{"compound": "La3LuPt4Sn2", "space_group": "Amm2", "method": "r2SCAN", "volume [A^3/atom]": 24}
{"compound": "CdIn2O4", "space_group": "P-42m", "method": "HSE06", "volume [A^3/atom]": 18, "lab value": "CdIn2O4 (Fd-3m): volume 13.75 Å³/atom (diffraction)"}
{"compound": "MnFe3", "space_group": "P-6m2", "method": "PBEsol", "volume [A^3/atom]": 10}
{"compound": "Sn6SiC", "space_group": "P3m1", "method": "mBEEF", "volume [A^3/atom]": 28}
{"compound": "In4NP2As", "space_group": "P-4m2", "system": "57% unlike-species pairs, Pmm2 ordering", "method": "PET-OMat-S (machine-learned potential)", "volume [A^3/atom]": 24}
{"compound": "Pb2Sn2HgS5", "space_group": "R3m", "method": "PBEsol", "volume [A^3/atom]": 24}
{"compound": "RuPt4Zn", "space_group": "P4/mmm", "method": "SOGGA11", "volume [A^3/atom]": 15}
{"compound": "CuAl3P2S2", "space_group": "P-4m2", "method": "SCAN+rVV10", "volume [A^3/atom]": 19}
{"compound": "NiPt2Cu5", "space_group": "Pmmm", "method": "EAM (force field)", "remark": "doubtful: it relaxed to a cell whose proportions differ from the given one's by over 8%", "volume [A^3/atom]": 12}
{"compound": "Y8ON", "space_group": "C2", "system": "-1.5% biaxial strain parallel to (010)", "method": "r2SCAN", "volume [A^3/atom]": 29}
{"compound": "EuMgAl3", "space_group": "I-4m2", "method": "HISS", "volume [A^3/atom]": 23}
{"compound": "Co2NiPt2", "space_group": "R3m", "method": "PET-OMat-S (machine-learned potential)", "volume [A^3/atom]": 13}
{"compound": "NbNi2Al8", "space_group": "Immm", "system": "+3% biaxial strain parallel to (100)", "method": "HSE06", "volume [A^3/atom]": 15}
{"compound": "NbW3S5Te3", "space_group": "P3m1", "system": "+1.5% biaxial strain in the (0001) plane", "method": "r2SCAN+D3(BJ)", "volume [A^3/atom]": 21}
{"compound": "LaTiNi2Ge2", "space_group": "P-3m1", "system": "+1% biaxial strain parallel to (0001)", "method": "r2SCAN", "volume [A^3/atom]": 18}
{"compound": "NaCaSb", "space_group": "F-43m", "method": "r2SCAN", "volume [A^3/atom]": 33}
{"compound": "Hf2TiW3C2", "space_group": "P3m1", "system": "+2.25% biaxial strain parallel to (0001)", "method": "PBEsol", "volume [A^3/atom]": 15}
{"compound": "9R perovskite BaSiO3", "method": "PBEsol", "volume [A^3/atom]": 12}
{"compound": "Ca2LaPt2PdCd3", "space_group": "Amm2", "method": "optPBE-vdW", "volume [A^3/atom]": 23}
{"compound": "Ba2CaRuSe6", "space_group": "I4/m", "system": "-2.4% biaxial strain parallel to (001)", "method": "SevenNet-0 (machine-learned potential)", "volume [A^3/atom]": 27}
{"compound": "WCu4", "space_group": "R-3m", "method": "PBEsol", "volume [A^3/atom]": 13}
{"compound": "ordered NbPtSe2.5Te1.5", "space_group": "P3m1", "method": "rev-vdW-DF2", "volume [A^3/atom]": 24}
{"compound": "Cd3PbTe4", "space_group": "Pm-3m", "method": "PBEsol", "volume [A^3/atom]": 28}
{"compound": "LiLuO2", "space_group": "I41/amd", "system": "+0.75% biaxial strain parallel to (110)", "method": "HSE06", "volume [A^3/atom]": 12}